Calculated properties

crystal	space group	system	functional	remark	result	expt.
SrNi₄O₈	#166	(0001)-oriented surface	HSE06, as a correction to r2SCAN+U	about 3.3 eV more on a face of like energy	electron affinity by HSE06 1.57 eV; ionisation energy by HSE06 3.23 eV	-
RaSm₂Mo₄O₁₆	#15	(001)-oriented surface	HSE06, as a correction to r2SCAN	4f levels left out	electron affinity by HSE06 1.94 eV; ionisation energy by HSE06 at the most stable face 6.99 eV	-
Hf₃GeO₈	#121	(001)-oriented surface	HSE06, as a correction to r2SCAN	-	electron affinity by HSE06 2.46 eV; ionisation energy by HSE06 8.83 eV	-
Zn(IO3)2	P21	(100) surface	HSE06, as a correction to r2SCAN	-	electron affinity by HSE06 3.60 eV; ionisation energy by HSE06 at the most stable face 8.52 eV	-
Ge₂ON₂	#36	(110)-oriented surface	HSE06, as a correction to r2SCAN	-	electron affinity by HSE06 3.46 eV; ionisation energy by HSE06 at the most stable face 7.91 eV	-
LiSi₂N₃	#36	(110)-oriented surface	HSE06, as a correction to r2SCAN	-	electron affinity by HSE06 -0.20 eV; ionisation energy by HSE06 at the most stable face 6.31 eV	-
Zr3TiO8	I-42m	(001) surface	HSE06, as a correction to r2SCAN	about 0.5 eV less on a face of like energy	electron affinity by HSE06 3.49 eV; ionisation energy by HSE06 8.70 eV	-
RbCuO	#139	(110)-oriented surface	HSE06, as a correction to r2SCAN	-	electron affinity by HSE06 0.64 eV; ionisation energy by HSE06 at the most stable face 3.38 eV	-
Tl₃YS₃	#11	(001)-oriented surface	HSE06, as a correction to r2SCAN	-	electron affinity by HSE06 2.96 eV; ionisation energy by HSE06 at the most stable face 4.84 eV	-
La₃VO₆	#36	(110)-oriented surface	HSE06, as a correction to r2SCAN	about 0.8 eV more on a face of like energy	electron affinity by HSE06 0.51 eV; ionisation energy by HSE06 3.10 eV	-
CsSnI₃	#62	(100)-oriented surface	HSE06, as a correction to r2SCAN	about 0.4 eV more on a face of like energy	electron affinity by HSE06 3.11 eV; ionisation energy by HSE06 at the most stable face 5.83 eV	CsSnI3 (Pnma): ionisation energy 5.63 eV (powder, He I UPS after Ar sputtering)
Gd₃GaO₆	#36	(110)-oriented surface	HSE06, as a correction to r2SCAN	-	electron affinity by HSE06 0.83 eV; ionisation energy by HSE06 6.11 eV	-
SrCa₂O₃	#164	(10-12)-oriented surface	HSE06, as a correction to r2SCAN	-	electron affinity by HSE06 -0.24 eV; ionisation energy by HSE06 at the most stable face 4.77 eV	-
U₂V₂O₁₁	#14	(10-2)-oriented surface	HSE06, as a correction to r2SCAN	about 1.0 eV more on a face of like energy	electron affinity by HSE06 4.22 eV; ionisation energy by HSE06 8.61 eV	-